We ran HSE on TaFeRh2 [P4/mmm] (on the lattice of TaRuRh2) (remark: doubtful; without LO-TO splitting) and found that its highest-frequency Γ mode without LO–TO splitting is 259 cm^-1.
We ran HSE on monoclinic KRbLi2ZrTe4 [No. 3] and found that its theoretical energy gap is 2.32 eV.
We ran LAK on orthorhombic dicobalt carbide [No. 58] and found that its D(E) averaged from about 0.2 eV below to about 0.2 eV above EF is 0.946 states/eV per atom.
When orthorhombic Ag3PSe4 [No. 31] is calculated with GW (G₀W₀@r2SCAN), the theoretical Eg (direct) is 1.509 eV.
When tetragonal Cs2SnClBr5 [No. 107] is calculated with GGA-PBEsol, the Voigt–Reuss–Hill shear modulus is 6.12 GPa, the VRH Young's modulus is 15.45 GPa, the elastic stiffness coefficient c11 is 20.23 GPa, the elastic stiffness coefficient c12 is 4.65 GPa and the elastic stiffness coefficient c13 is 7.84 GPa.
We ran GGA-PBEsol on L12 TiCo3 ((001) in-plane biaxial strain of +1.5%, no out-of-plane cell relaxation) and found that its D(E) averaged from about 0.2 eV below to about 0.2 eV above EF is 1.209 states/eV per atom, its mean carrier speed at the Fermi energy is 2.331 10⁵ m/s, its spin polarization around the Fermi energy is -62.87 %, its maximum spin magnetic moment on a single atom is 1.095 μ_B, its strain energy Es is 5.941 meV per atom and its mean in-plane stress (negative in compression) is 6.052 GPa.
When tetragonal La3AuCu2 [No. 123] is calculated with GGA-PBEsol, the elastic stiffness coefficient c44 is 20.71 GPa, the unscreened plasma energy averaged over polarisation directions is 5.136 eV, the ab-plane unscreened plasma frequency is 5.380 eV, the Drude ħω_p (c-axis component) is 4.609 eV, the ⟨ρλ⟩ (orientational average) is 10.14 10⁻¹⁶ Ω m² and the resistivity–mean free path product in the basal plane is 9.494 10⁻¹⁶ Ω m².
When Hg2Zn3S3Te2 [R3m] is calculated with GGA-PBEsol, the cell volume per atom is 24.9 Å³/atom.
When tetragonal Cu2Co2PtNi [No. 123] ((001) in-plane biaxial strain of +1%, no out-of-plane cell relaxation) is calculated with r²SCAN (remark: without LO-TO splitting), the highest-frequency Γ mode without LO–TO splitting is 262 cm^-1.
When tetragonal TiIn [No. 123] is calculated with TM, the D(E) averaged from about 0.2 eV below to about 0.2 eV above EF is 0.784 states/eV per atom and the mean carrier speed at the Fermi energy is 3.722 10⁵ m/s.
When cubic perovskite BaMoO3 [Pm-3m] (-2% uniaxial strain along [111]) is calculated with r²SCAN, the a-axis lattice constant is 4.028 angstrom, the mass density is 7.149 g/cm3, the average distance from each atom to its closest neighbor is 2.176 angstrom, the distance from molybdenum to the closest atom in its first coordination shell is 2.014 angstrom, the longest Mo bond length in the first coordination shell is 2.014 angstrom and the mean ε_trans is 0.599 %. As measured, unstrained BaMoO3 (perovskite type, Pm-3m) has a = 4.04 Å and a density of 7.079 g/cm³ (X-ray cell volume).
We ran vdW-DF3-opt2 on tetragonal RuPt [No. 123] ([100], [001] shear strain component = +1.8%) (remark: without LO-TO splitting) and found that its highest-frequency Γ mode without LO–TO splitting is 211 cm^-1.
When high-pressure orthorhombic iron tetraphosphide is calculated with LAK, the ΔEf is -0.12 eV/atom.
When PbSi5 [C2/m] (-1.2% biaxial strain in the (001) plane) is calculated with r²SCAN (remark: without LO-TO splitting), the highest-frequency Γ mode without LO–TO splitting is 505 cm^-1.
We ran HSE on rhombohedral InAlN2 [No. 166] ((11-20) in-plane biaxial strain of +1.6%) and found that its theoretical energy gap is 2.84 eV. In the lab, Al0.5In0.5N (alloy, wurtzite, P63mc) shows an optical gap of 2.56 eV (film, sputtered on sapphire, degenerate n-type 10^20-10^21 cm-3, Burstein-Moss shifted).
When V2Ti2CN [Pm] is calculated with GGA-PBEsol (remark: doubtful: it relaxed to a cell whose proportions differ from the given one's by over 8%), the cell volume per atom is 11.4 Å³/atom.
When rhombohedral CoNi3 [No. 166] is calculated with DFT-LDA, the D(E) averaged from about 0.2 eV below to about 0.2 eV above EF is 1.314 states/eV per atom, the mean carrier speed at the Fermi energy is 2.760 10⁵ m/s, the spin polarization around the Fermi energy is -72.99 % and the maximum spin magnetic moment on a single atom is 1.594 μ_B. In the lab, CoNi3 (Fm-3m) shows an ordered moment of 1.9 μB (for Co, neutron diffraction).
We ran GGA-PBEsol on orthorhombic SrCaMgAsSb [No. 36] and found that its electron effective mass m* is 0.28 m_e.
We ran HSEsol+SOC on tetragonal La2PdZnAs2O2 [No. 115] (uniaxial strain ∥ [100]: +1.6%) and found that its cell volume per atom is 18.3 Å³/atom.
We ran r²SCAN on GaAl3As2Bi2 [Cm] and found that its ΔEf is -0.23 eV/atom.
We ran RPA@r2SCAN on tetragonal CaPdGa2Sn [No. 107] (remark: doubtful: it includes the strain energy of another functional's geometry) and found that its ΔEf is -0.57 eV/atom.
We ran HSE on ZrCoZn [Cmcm] and found that its D(E) averaged from about 0.2 eV below to about 0.2 eV above EF is 0.413 states/eV per atom.
When orthorhombic LaHfNO2 [No. 24] is calculated with r²SCAN, the theoretical energy gap is 2.87 eV. In experiments on LaHfNO2 (Pnma), the band gap is 3.35 eV.
When orthorhombic KCuSe [No. 63] is calculated with r2SCAN+D3(BJ)-ATM, the ε(0) is 5.7.
When In3Al2PSb4 [R3m] (+3% biaxial strain in the (0001) plane) is calculated with PET-OMat-S (machine-learned potential), the cell volume per atom is 33.2 Å³/atom.
We ran GGA-PBEsol on AgSc2AsSe2 [I-4m2] (remark: without LO-TO splitting) and found that its highest-frequency Γ mode without LO–TO splitting is 269 cm^-1.
When monoclinic Ag6In [No. 12] (lattice parameters set to Ag6Al values) is calculated with SG4, the theoretical energy gap is 0.00 eV.
When hexagonal SrMg2Ag3 [No. 191] is calculated with r²SCAN, the ΔEf is -0.19 eV/atom.
We ran GGA-PBEsol on tetragonal LaAuTe [No. 129] (remark: without LO-TO splitting) and found that its highest-frequency Γ mode without LO–TO splitting is 136 cm^-1.
When orthorhombic SnGe2O6 [No. 46] is calculated with MACE-MPA-0 (machine-learned potential), the cell volume per atom is 15.3 Å³/atom.
We ran rVV10 on YClBr2 [C2/m] and found that its cell volume per atom is 33.3 Å³/atom.
We ran PET-OMat-S (machine-learned potential) on tetragonal ZnCoB [No. 129] and found that its ΔEf is -0.05 eV/atom.